Calculated properties

With GGA-PBE, we obtain for rhombohedral Ni3SO6 (R3, no. 146) (ε_biax = +1.5% in the (0001) plane) (remark: not the ground state) a mean atomic volume of 9.7 Å3/atom.
With GGA-PBEsol, we obtain for monoclinic Ca2VN3 (C2/c, no. 15) (at 6 GPa) a mean atomic volume of 13.0 Å3/atom. Experiment gives Ca2VN3 (C2/c) at ambient pressure a volume of 14.09 Å³/atom (293 K, diffraction).